Calculated properties

| formula | method | lattice constant a [Å] | lattice constant b [Å] | lattice constant c [Å] | observed |
|---|---|---|---|---|---|
| columbite CaNb2O6 | vdW-DF3-opt2 | 14.990 | 5.770 | 5.219 | a = 14.94, b = 5.73, c = 5.22 Å (single crystal, single-crystal X-ray photographs, on the paper's own axes) |